crystal & method & VRH shear modulus G [GPa] & aggregate Young's modulus Y (VRH) [GPa] & ν (Hill average) & speed of sound (longitudinal, polycrystalline) [km/s] & transverse sound velocity v$_t$ of the polycrystalline aggregate [km/s] & elastic Debye temperature θ$_D$ [K] & measured \\
\hline
silver & PET-MAD-S 1.6 (machine-learned potential) & 30.03 & 80.52 & 0.341 & 3.479 & 1.711 & 220.5 & shear modulus 29 GPa (fcc), Young's modulus 75.8 GPa (fcc), Poisson's ratio 0.37 (fcc, annealed), longitudinal speed of sound 3.65 km/s (polycrystal, 295 K), transverse speed of sound 1.61 km/s (polycrystal, 295 K), Debye temperature 226 K (fcc, calorimetric, low-temperature limit) \\